Computed values

| formula | space group | theory | remark | volume [Å³ per atom] | observed |
|---|---|---|---|---|---|
| monoclinic Sc4Se3S3 | C2/m, no. 12 | MACE-MPA-0+D3(BJ) (machine-learned potential) | - | 22 | - |
| TiPt2Al | P4/mmm | EAM (force field) | doubtful: it relaxed to a cell whose proportions differ from the given one's by over 8% | 16 | - |
| FeCoSi | Pnma | PET-OMat-S (machine-learned potential) | - | 11 | - |
| tetragonal Zr2Nb2Ta4SiGe3 | I4mm, no. 107 | DFT (r2SCAN) | - | 18 | - |
| AgIn2AsSe2 | I-4m2 | DFT (r2SCAN) | - | 28 | - |
| orthorhombic TlGaS2 | I222, no. 23 | DFT (LDA) | - | 22 | - |
| Ca2RhGeSn | C2/m | DFT-PBEsol | - | 23 | - |
| tetragonal PtAu5Ag4 | P4/mmm, no. 123 | EAM (force field) | - | 17 | - |
| trigonal Sc9Bi3CN2 | P-3m1, no. 164 | hybrid DFT (HSE06) | - | 18 | - |
| CdZn3S4 | Pmn21 | DFT (r2SCAN) | - | 21 | - |
| Ta6WCo5 | Immm | MACE-MPA-0 (machine-learned potential) | not the ground state | 15 | - |
| Mn2ZnAl | P4/mmm | PET-OMat-S (machine-learned potential) | - | 13 | - |
| orthorhombic Pt2SnBi | Pmmn, no. 59 | DFT-PBEsol | - | 21 | - |
| triclinic Y2Sc4AsS5 | P1, no. 1 | HISS | - | 19 | - |
| tetragonal Ta5Ru3 | P4/mmm, no. 123 | DFT (r2SCAN) | - | 16 | - |
| tetragonal Hf4ZrCo5 | P4/mmm, no. 123 | DFT-PBEsol | - | 15 | - |
| orthorhombic TeSeO4 | Ima2, no. 46 | DFT (r2SCAN) | - | 16 | TeSeO4 (P1): volume = 15.14 Å³/atom (diffraction) |
| monoclinic InAu2SnBi | C2/m, no. 12 | DFT (r2SCAN) | - | 25 | - |
| trigonal U4ReOsAl6 | P-3m1, no. 164 | SevenNet-0 (machine-learned potential) | - | 18 | - |
| hexagonal ZrAgAl | P-62m, no. 189 | PET-OMAD-S (machine-learned potential) | - | 18 | - |
| hexagonal Ba3Sr2CaO6 | P-62m, no. 189 | rigid-ion Morse (force field) | - | 18 | - |
| orthorhombic BaIrO2 | Cmcm, no. 63 | DFT (r2SCAN) | - | 17 | - |
| orthorhombic InAlBSb3 | Imm2, no. 44 | DFT (LDA) | - | 26 | - |
| triclinic CoPd2Ge8 | P-1, no. 2 | DFT (r2SCAN) | - | 18 | - |